{"formula": "BaCaN12", "sg": "Pm, #6", "xc": "SCAN+rVV10", "CBM effective mass [m₀]": 1.73}
{"formula": "Cr5FeIr2N2", "sg": "I4/mmm, #139", "xc": "r2SCAN", "remark": "doubtful: the cells may be in different spin or electronic states, so their differences needn't come from the stated change", "highest Γ-point phonon frequency of the simulation cell [cm-1]": 626.0}
{"formula": "Rb2LiRhBr6", "sg": "P-3m1, #164", "case": "uniaxial strain ∥ [11-20]: +3%, transverse dimensions constant", "xc": "SCAN", "theoretical band gap [eV]": 1.94}
{"formula": "Ga2Al2PN3", "sg": "Pmm2, #25", "xc": "PET-MAD-S 1.6 (machine-learned potential)", "incompressibility [GPa]": 157}
{"formula": "NiSn4", "sg": "Fmmm, #69", "xc": "PET-OMat-S (machine-learned potential)", "highest Γ-point phonon frequency of the simulation cell [cm-1]": 175.1}
{"formula": "Ir2PtNi", "sg": "I-4m2, #119", "xc": "r²SCAN+rVV10", "volume per atom [Å3/atom]": 13.5}
{"formula": "Ta2GaC", "sg": "R3m", "xc": "r2SCAN", "basal-plane resistivity due to electron-phonon scattering at 300 K [uOhm cm]": 11.71, "c-axis ρe-ph at 300 K [uOhm cm]": 64.32, "electron-phonon coupling parameter": 0.373, "electronic mean free path ℓ at 300 K [nm]": 8.625}
{"formula": "V6CO2", "sg": "P-31m", "xc": "r2SCAN", "electron-phonon resistivity at 300 K [uOhm cm]": 71.8}
{"formula": "Ti8Mo2CoNi", "sg": "I4/mmm, #139", "xc": "EAM (force field)", "G_Hill [GPa]": 48.25, "Hill-averaged Young's modulus [GPa]": 129.2, "elastic stiffness constant C11 [GPa]": 231.9, "elastic stiffness constant C12 [GPa]": 60.04, "elastic stiffness constant C13 [GPa]": 121.6, "elastic stiffness constant C33 [GPa]": 141.1}
{"formula": "CdZrSeO6", "sg": "P312, #149", "xc": "LDA+U", "directional harmonic mean hole mass ⟨1/mh*⟩⁻¹ [m₀]": 2.722, "G_Hill [GPa]": 44.98, "Hill-averaged Young's modulus [GPa]": 121.5, "elastic stiffness constant C11 [GPa]": 274.5, "elastic stiffness constant C12 [GPa]": 164.4}
{"formula": "CaAuSb", "sg": "P63mc, #186", "case": "ε_[1-100] = +1.2%, uniaxial", "measured": "unstrained CaAuSb (P63/mmc): volume = 23.85 Å³/atom (diffraction)", "xc": "PET-OMat-S (machine-learned potential)", "volume per atom [Å3/atom]": 25.5}
{"formula": "Ba3SrTaNbO9", "sg": "P3m1, #156", "xc": "HSE06", "remark": "doubtful: it includes the strain energy of another functional's geometry", "mixing enthalpy with respect to P-3m1 Ba3SrTa2O9 and P-3m1 Ba3SrNb2O9 [meV/atom]": -0.199}